In experiments on BeS (F-43m), the formation enthalpy is -55.8 kcal/mol (298 K). r2SCAN meta-GGA gives zinc-blende BeS (F-43m) a formation energy of -1.23 eV/atom.
r²SCAN0 gives Y2ZrO5 (Cmcm) a theoretical band gap of 6.84 eV.
r²SCANh gives ordered In0.125Ga0.875N (Cm) an electronic permittivity of 5.38, a lowest optical vibration at Γ of 118 cm⁻¹ and a highest vibration at Γ, with the longitudinal shift of 741 cm⁻¹.
r²SCAN+rVV10 predicts that Na3Se4 (C2) has a formation energy of -0.82 eV/atom.
r²SCAN+rVV10 gives InTaCl3 (R-3) a bulk modulus of 22 GPa.
Experimentally, HfO2 (P21/c) has a shear modulus of 109.2 GPa (powder, sonic resonance at room temperature). Experimentally, HfO2 (monoclinic, P21/c) has a Young's modulus of 240 GPa (298 K). r2SCAN meta-GGA predicts that hafnium dioxide (Pnma) has a shear modulus of 95 GPa and a Young's modulus of 243 GPa.
phonons alone in r²SCAN, at 300 K predicts that Ti5HgB8 (Pmmm) has a mean free path of electrons at 300 K in r2SCAN of 12.8 nm.
r2SCAN meta-GGA predicts that scandium(III) hydride (R-3c) has a density of 1.74 g/cm³, an energy above competing phases of 347 meV/atom and a cohesive energy of 3.01 eV/atom.